r²SCAN predicts that Ag4TeSe5 (space group I4/m) has a cell volume per atom of 22 A^3/atom.
MACE-MPA-0 (machine-learned potential) predicts that CrNbP (space group P-62m, No. 189) has a cell volume per atom of 13 A^3/atom.
SevenNet-0 (machine-learned potential) gives Gd2Ge2O7 (space group C2/m, No. 12) a cell volume per atom of 15 A^3/atom. In the lab, Gd2Ge2O7 (P1) shows a volume of 13.02 Å³/atom (diffraction).
EAM (force field) gives NiCo (space group P-6m2, No. 187) a cell volume per atom of 11 A^3/atom.
HSE predicts that Ba3SrNi2H8 (space group Amm2) has a cell volume per atom of 16 A^3/atom.
PET-OMAD-S (machine-learned potential) gives Mo2MgSi2 (space group P4/mbm, No. 127) a cell volume per atom of 14 A^3/atom.
GGA-PBEsol predicts that La3CePt16In4 (space group P-43m) has a cell volume per atom of 18 A^3/atom.
HSE predicts that Mn2FePd3Ni3 (space group R32) (remark: not the ground state) has a cell volume per atom of 14 A^3/atom.
r²SCAN predicts that CrWV3 (space group C2/m, No. 12) has a cell volume per atom of 13 A^3/atom.
HSE gives TaLaN2O (space group Pmc21, No. 26) a cell volume per atom of 13 A^3/atom.
r²SCAN gives Co2HfBGe (space group I4mm, No. 107) a cell volume per atom of 12 A^3/atom.
SevenNet-0 (machine-learned potential) gives Sc2Si2O7 (space group P21/c, No. 14) a cell volume per atom of 12 A^3/atom. Measurements on Sc2Si2O7 (C2/m) find a volume of 11.47 Å³/atom (diffraction).